TiPbAs2O8 [C2/m], (010) in-plane biaxial strain of +4.5%; DFT-r2SCAN; V/N: 15 A^3/atom
In2Ga5Sb7 [R3m]; DFT-PBEsol; V/N: 30 A^3/atom
Ca2ZnNSb [P21/m], +0.5% biaxial strain in the (100) plane; DFT-HSE06; V/N: 22 A^3/atom
cadmium scandium aluminum oxide (Cd2Sc3AlO8) [R-3m]; SevenNet-l3i5 (machine-learned potential); V/N: 13 A^3/atom
V-Co-Cu compound VCo5Cu2 [I4/mmm]; SevenNet-0 (machine-learned potential); V/N: 11 A^3/atom
tin niobium telluride (Sn2NbTe4) [C2/m]; DFT-PBEsol; V/N: 29 A^3/atom
Li2MnCl4 [I-42m], +1.6% biaxial strain in the (001) plane; MACE-MPA-0 (machine-learned potential); V/N: 26 A^3/atom
nickel silver indium antimonide (Ni3Ag6InSb) [Cm], under uniaxial strain of -0.5% in the [010] direction; DFT-r2SCAN; V/N: 16 A^3/atom
La3Ni2N3P2 [I4/mmm]; HISS; V/N: 15 A^3/atom
CaMoO4 [I41/a], at 16 GPa; DFT-PBEsol; V/N: 11 A^3/atom; vs measured: CaMoO4 (I41/a) at ambient pressure: volume = 12.98 Å³/atom (diffraction)
hafnium germanide (HfGe) [Pnma]; DFT-PBEsol; V/N: 18 A^3/atom
MgCu2TiS4 [I-4]; MS2; V/N: 20 A^3/atom
Cr-Au compound CrAu2 [Pnma]; DFT-HSE06; V/N: 17 A^3/atom
Ti2Co [I4/mmm], +1.2% uniaxial strain along [110]; PET-OMat-S (machine-learned potential); V/N: 14 A^3/atom; vs measured: unstrained Ti2Co (Fd-3m): volume = 12.70 Å³/atom (diffraction)
Ir-Pt-Ni-Al compound Ir2Pt2Ni3Al7 [P4/mmm]; DFT (LDA); V/N: 13 A^3/atom
ZnCu2GeS4 [Ama2], (001) in-plane biaxial strain of -3%; DFT-PBEsol; V/N: 18 A^3/atom
NiPdCaSrAs4 [P1]; MACE-MPA-0 (machine-learned potential); V/N: 21 A^3/atom
Ir2Pt5Ge3Si5 [R3m]; DFT-r2SCAN; V/N: 17 A^3/atom
Ta-Cu-Al compound TaCu6Al5 [Cmmm]; DFT-PBEsol; V/N: 13 A^3/atom
COS [R3m]; DFT (LDA); V/N: 18 A^3/atom
titanium cobalt palladium silicide (Ti2CoPd2Si4) [P-3m1], under uniaxial strain of +1.6% in the [11-20] direction; r²SCAN+rVV10; V/N: 15 A^3/atom
Ba-Zn-In compound BaZnIn [P6_3/mmc]; DFT-PBEsol; V/N: 29 A^3/atom
SrNiAl2 [Cmcm]; DFT-PBEsol; V/N: 20 A^3/atom
Li-Ti-Ir-Sn compound LiTiIrSn [F-43m]; optPBE-vdW; V/N: 16 A^3/atom
Sr2AuO2I [R-3m]; DFT-r2SCAN; V/N: 25 A^3/atom
ZrTe2 [P63/mmc]; rev-vdW-DF2; V/N: 31 A^3/atom
ordered Cs2AuAs0.5P0.5 [Amm2]; DFT-r2SCAN; V/N: 36 A^3/atom
AlSbSiS [P3m1]; r²SCAN+D3(BJ); V/N: 25 A^3/atom
Pt-Sn compound Pt2Sn3 [P2_1/m], (010) in-plane biaxial strain of +3%; CHGNet 0.3.0 (machine-learned potential); V/N: 24 A^3/atom; vs measured: unstrained Pt2Sn3 (P63/mmc): volume = 21.08 Å³/atom (diffraction)
niobium germanide (Nb7Ge) [I4/mmm]; PET-OMat-S (machine-learned potential); V/N: 18 A^3/atom
PbGe2SSe2 [Imm2]; CHGNet 0.3.0 (machine-learned potential); V/N: 26 A^3/atom
PtWSe4 [C2/m]; rVV10; V/N: 23 A^3/atom